{"formula": "hexagonal Sn4Co8Y3", "sg": "P6_3mc", "xc": "r2SCAN meta-GGA", "remark": "the magnetic order is undecided", "largest atomic moment [μB]": 1.98, "magnetisation [T]": 0.00, "size of the spin polarisation at Fermi level [%]": 0.00, "experiment": "saturation moment per atom 0.1693 μB (polycrystal, 2 K, isothermal magnetisation)"}
{"formula": "Pd13B2", "sg": "P-1", "case": "(-212) surface", "xc": "RPBE", "surface energy [J/m²]": 1.2}
{"formula": "orthorhombic Sn3Fe2Mn (001)", "sg": "Cmmm", "xc": "BEEF-vdW, on RPBE's structures", "adsorption energy of COOH by BEEF-vdW [eV]": -0.96, "adsorption energy of COOH less that of HCOO by BEEF-vdW [eV]": 0.71, "adsorption energy of HCOO by BEEF-vdW [eV]": -1.67}
{"formula": "triclinic Bi16CuMg7Ca16", "sg": "P1", "xc": "r2SCAN+rVV10", "bulk modulus [GPa]": 35}
{"formula": "monoclinic SnPd2BaSb (102)", "sg": "P2_1/m", "xc": "r2SCAN meta-GGA", "work function [eV]": 3.7}
{"formula": "monoclinic Al3Pd (12-1)", "sg": "P2_1/m", "xc": "r2SCAN meta-GGA", "surface energy [J/m²]": 1.1}
{"formula": "triclinic Ta4InBi3O16", "sg": "P1", "xc": "HSE06 hybrid DFT", "calculated band gap [eV]": 4.2}
{"formula": "kesterite copper zinc tin selenide", "sg": "I-4", "xc": "the study of doping limits (r2SCAN+rVV10, against HSE06's band edges)", "p-type doping limit above the valence-band top [eV]": 0.06, "n-type doping limit below the conduction-band bottom [eV]": 0.24}
{"formula": "tetragonal CuSr2O4", "sg": "I4/mmm", "xc": "r2SCAN+rVV10", "bulk modulus [GPa]": 126}
{"formula": "tetragonal Al2Ir2Ac", "sg": "P4/nmm", "xc": "r2SCAN meta-GGA", "volume [Å³ per atom]": 20}
{"formula": "trigonal SrGe4O9", "sg": "P321", "case": "copper at an interstitial site", "xc": "r2SCAN meta-GGA", "volume that one added Cu atom takes up [Å³]": 12.2, "change of the cell's net moment with one Cu atom added [μB]": 0.00}
{"formula": "sodalite-type Al6Ca4O12Te", "xc": "r2SCAN meta-GGA", "bulk modulus [GPa]": 93}
{"formula": "tetragonal CoFe3 (100)", "sg": "P4/mmm", "xc": "r2SCAN meta-GGA", "remark": "on the Fe side of (100), next to Fe", "barrier to splitting adsorbed H2O in r2SCAN [eV]": 0.48, "barrier to splitting gaseous H2O in r2SCAN [eV]": 0.03, "energy of H2O's fragments side by side in r2SCAN [eV]": -1.67, "transition-state energy for splitting H2O in r2SCAN [eV]": 0.031}
{"formula": "hexagonal Ni2ZrCaAs2", "sg": "P6_3/mmc", "xc": "r2SCAN meta-GGA", "elongation of the equilibrium shape": 1, "flatness of the equilibrium shape": 1.07, "share of the equilibrium shape on its main form of face [%]": 39, "mean surface energy of the equilibrium shape [J/m²]": 1.233, "formation energy of a 5 nm particle [eV per atom]": -0.794, "sphericity of the equilibrium shape": 0.96}
{"formula": "tetragonal HgPd3", "sg": "I4/mmm", "xc": "r2SCAN with the RPA's correction", "mean energy of a set of vacancies with the RPA's correction [eV]": 1.40}
{"formula": "cubic Zr3Hf3N", "sg": "Fd-3m", "xc": "r2SCAN meta-GGA", "energy of formation [eV per atom]": -0.3}